CsAuZnSe2 (space group Cmme), shear strain of +1.12% between the [001] and [100] directions
functional: DFT (r2SCAN)
energy relative to the unstrained cell: 0.157 meV/atom
shear stress: 0.155 GPa

In2AlGaSe6 (space group P1)
functional: DFT (PBEsol)
remark: doubtful
static permittivity: 12.1

Pt3Se4TeS (space group Cm)
functional: r2SCAN+rVV10
remark: without LO-TO splitting
top optical phonon: 288 cm⁻¹

Fe5Ge (space group P-3m1)
functional: optPBE-vdW
energy of formation: -0.06 eV per atom

BaSrMg4Ag6 (space group P6/mmm), biaxially strained by +1.5% in the (10-10) plane
functional: PET-OMAD-S (machine-learned potential)
volume: 23.0 Å³ per atom

CsNaSeF6 (space group P312), biaxially strained by +2% in the (0001) plane
functional: DFT (PBEsol)
static permittivity: 8.9

ZrTiZnIn (space group P4mm)
functional: DFT (LDA)
volume: 17.4 Å³ per atom

Al4Te3SeAt4 (space group P1), at p = 1 GPa
functional: rVV10
remark: without LO-TO splitting
top optical phonon: 366 cm⁻¹

full-Heusler MnRh2Sb (space group Fm-3m)
functional: optB86b-vdW
energy of formation: -0.24 eV per atom

Hg2CdZnTe4 (space group I-4)
functional: hybrid DFT (HSE06)
theoretical band gap: 0.82 eV

Mn2OSe (space group I-42d)
functional: PET-OMat-S (machine-learned potential)
remark: not the ground state
bulk modulus: 71 GPa

Ir4Pd2InGa5 (space group I4/mmm)
functional: PET-OMAD-S (machine-learned potential)
volume: 14.5 Å³ per atom

beta′-MoO3 (space group P21/c), +2% biaxial strain in the (001) plane
functional: DFT (PBEsol)
volume: 14.1 Å³ per atom
experimental value: unstrained MoO3 (P21/c): volume = 13.34 Å³/atom (diffraction)

TaPt2Al (space group P4/mmm)
functional: PET-OMat-S (machine-learned potential)
elastic constant C44: 111.6 GPa
Poisson's ratio (Hill average): 0.334
longitudinal speed of sound in a polycrystal: 4.435 km/s
transverse speed of sound in a polycrystal: 2.215 km/s
elastic Debye temperature: 297.0 K

Li4CaP2 (space group R-3m)
functional: GAM
mean electron mass: 0.42 electron masses

RbAgPbF6 (space group P312)
functional: hybrid DFT (HSE06)
volume: 21.2 Å³ per atom

Sc4CS2 (space group Cmmm)
functional: DFT (PBEsol)
volume: 17.9 Å³ per atom

NiSn2 (space group Fm-3m)
functional: DFT (LDA)
volume: 19.2 Å³ per atom

InAl3SbAs3 (space group P3m1), biaxially strained by +1.5% in the (10-10) plane
functional: r2SCAN+SOC
volume: 26.3 Å³ per atom

In2B2P3Sb (space group R3m)
functional: PET-MAD-S 1.6 (machine-learned potential)
energy of formation: 0.03 eV per atom

Zn4SeTe3 (space group P3m1)
functional: DFT (r2SCAN)
mean electron mass: 0.14 electron masses

TaO (space group R-3m), at p = 8 GPa
functional: MACE-MPA-0 (machine-learned potential)
lowest optical phonon at the zone centre (negative if imaginary): 246.1 cm⁻¹

YbRu2Si2 (space group I4/mmm)
functional: DFT (r2SCAN)
remark: without LO-TO splitting
top optical phonon: 398 cm⁻¹

rutile NbO2 (space group P42/mnm)
functional: DFT (PBEsol)
volume: 11.7 Å³ per atom
experimental value: NbO2 (I41/a): volume = 11.72 Å³/atom (diffraction)